Calculated properties

LiTa3Os4 (space group R-3m), (10-11) surface
functional: r2SCAN
work function: 4.07 eV

Ti5Hg3B4CN (space group P3m1)
functional: r2SCAN
density: 8.63 g/cm³
energy above competing phases: 40 meV/atom
cohesive energy: 5.34 eV/atom
states at Fermi level: 0.38 per eV per atom

TiNbMoN3 (space group R3), (01-12) surface
functional: r2SCAN
surface energy: 3.01 J/m²

KZr3Te2 (space group P4/mmm)
functional: r2SCAN
bulk modulus: 56 GPa

nickel beryllide (space group Pm-3m), spin-unpolarized
functional: r2SCAN
formation energy: -0.46 eV per atom

Cd14GeTe16 (space group Pmm2)
functional: r2SCAN+rVV10
volume: 34.4 Å³ per atom

In2W6N9 (space group P-62m)
functional: r2SCAN
magnetic moment: 0.00 μB per atom

Al7P5Se3 (space group P3m1), (01-11) surface plane
functional: r2SCAN+rVV10
surface energy: 1.02 J/m²

beryllium aluminate (space group Pnma), (210) surface plane
functional: r2SCAN
surface energy: 2.16 J/m²

MgAl2Si2O8 (space group Cmce), (120) surface, another cut
functional: r2SCAN
surface energy: 2.52 J/m²

Sr3LaAl8Th4O24 (space group R32)
functional: r2SCAN+U
largest atomic moment: 0.16 μB
size of the spin polarisation at Fermi level: 88 %
lead of parallel spins over the best other order: 11 meV per magnetic atom

GaPaSe4 (space group P4/nbm)
functional: r2SCAN
magnetic moment: 0.00 μB per atom

Ho2Co2Al (space group Immm)
functional: r2SCAN
shear modulus: 33 GPa
Young's modulus: 88 GPa

Be2GeSiAs4 (space group C2)
functional: HSE06 with spin-orbit coupling
excess of the least direct gap over the band gap by HSE06 with spin-orbit coupling: 0.15 eV
narrowing of HSE06's band gap by spin-orbit coupling: 0.11 eV

beta-bismuth tetratitanate
functional: r2SCAN
volume: 12.2 Å³ per atom
lab value: volume = 12.24 Å³/atom (diffraction)

Ir3BeGa2 (space group P4mm), (110) surface
functional: r2SCAN
work function: 5.08 eV